Formula & Symmetry & Case & measured & Method & Computed band gap E$_{g}$ [eV] \\
\hline
aluminum chloride oxide & Pmmn, no. 59 & atomically thin sheet, number of layers: 1 & - & PBE+D3(BJ) & 5.8 \\
YGaO$_{3}$ & R$\bar{3}$c, no. 167 & - & - & PBE & 3.7 \\
Ga$_{6}$Te$_{3}$Se$_{2}$S & - & atomically thin sheet & - & LDA & 1.1 \\
α-plumbous oxide & P4/nmm, no. 129 & - & band gap 1.9 eV (tetragonal, indirect) & r2SCAN & 1.6 \\
Ge3Sn2SiN8 & Pm & - & - & HSE06 & 2.6 \\
HfMoCo$_{2}$Si$_{2}$ & Pmn2$_{1}$, no. 31 & - & - & LDA & 0.0 \\
HfTiGeSi$_{3}$ & C2, no. 5 & (100)-oriented surface, 4.3 Å thick film & - & r2SCAN & 0.0 \\
MgZnSe$_{2}$ & R$\bar{3}$m, no. 166 & (10$\bar{1}$0)-oriented surface, 7.7 Å thick film & - & r²SCAN+rVV10 & 0.8 \\
SrCaSn$_{2}$O$_{6}$ & Fm$\bar{3}$m, no. 225 & - & - & HSE06@PBE & 2.9 \\
Cd$_{3}$Br$_{2}$Cl$_{4}$ & P$\bar{1}$, no. 2 & - & - & LDA & 3.0 \\
Li$_{2}$FeCoO$_{4}$ & C2/m, no. 12 & (010)-oriented surface, 4.2 Å thick film & - & PBE+U & 0.2 \\
Hf$_{6}$CN$_{5}$ & C2/m, no. 12 & (100)-oriented surface, 6.8 Å thick film & - & AM05 & 0.0 \\
Al$_{4}$As$_{3}$F$_{3}$ & Cm, no. 8 & (010)-oriented surface, 7.9 Å thick film & - & HSE06@PBE & 2.6 \\
lithium chloride & - & thin film exposing the (10$\bar{1}$0) face, ca. 14 Å thick, outermost chlorine exchanged for fluorine & - & HSE06@PBE & 7.0 \\
rock-salt SnTe & Fm-3m & (001) surface, 16.0 Å film & bulk SnTe (NaCl type, Fm-3m): band gap 0.3 eV & PBEsol & 0.3 \\
MoFe2B4 & Immm & (001) surface, 18.9 Å film & - & PBE & 0.0 \\
CoFe & - & thin film exposing the (001) face, ~8 Å slab cut parallel to the {110} planes of the cubic parent structure & - & AM05 & 0.0 \\
ZrTi2N3 & I4/mmm & (110) surface, 6.5 Å film & - & PBEsol & 0.0 \\
MgZnO2 & R3m & (11-20) surface, 8.1 Å film & Mg0.5Zn0.5O (alloy): band gap 4.5 eV (film, metastable solid solution) & HSE06@PBE & 3.7 \\
FeCu & P4/mmm & (110) surface, 8.7 Å film & - & LDA (VWN) & 0.0 \\
monoclinic hafnium(IV) oxide & P2$_{1}$/c, no. 14 & (001)-oriented surface, 7.9 Å thick film & bulk HfO2 (monoclinic, P21/c): band gap 6.0 eV (approximate) & LDA & 4.1 \\
fcc palladium & - & (110)-oriented surface, 11.1 Å thick film & bulk Pd (Fm-3m): band gap 0 eV (a metal, no gap) & PBE & 0.0 \\
GaPSe$_{4}$ & I$\bar{4}$, no. 82 & - & - & revPBE & 1.5 \\
layered hexagonal aluminium nitride & - & (10$\bar{1}$0)-oriented surface, 5.7 Å thick film & bulk AlN (2H, P63mc): band gap 6.2 eV (300 K) & HSE06@PBE & 2.9 \\
In$_{3}$AsSb$_{2}$ & P$\bar{3}$m1, no. 164 & (10$\bar{1}$0)-oriented surface, 3.5 Å thick film & - & r2SCAN & 0.0 \\
Pt2Mo-type VNi$_{2}$ & Immm, no. 71 & (001)-oriented surface, 11.1 Å thick film & - & PBEsol & 0.0 \\
B1 magnesium monoxide & - & (110)-oriented surface, 6.0 Å thick film & bulk MgO (Fm-3m): band gap 7.8 eV & PBE & 1.9 \\
Cd$_{2}$ZnSTe$_{2}$ & Imm2, no. 44 & (010)-oriented surface, 8.6 Å thick film & - & LDA & 0.9 \\
In3GaTe4 & Cmcm & - & - & LDA & 0.0 \\
Fe$_{3}$Co$_{2}$ & R$\bar{3}$m, no. 166 & (0001)-oriented surface, 8.2 Å thick film & - & LDA & 0.0 \\
Sr3P4 & Fdd2 & - & - & HSE06 & 1.5 \\
InAl2GaAs3Sb & Cm & (010) surface, 6.2 Å film & - & LDA & 0.3 \\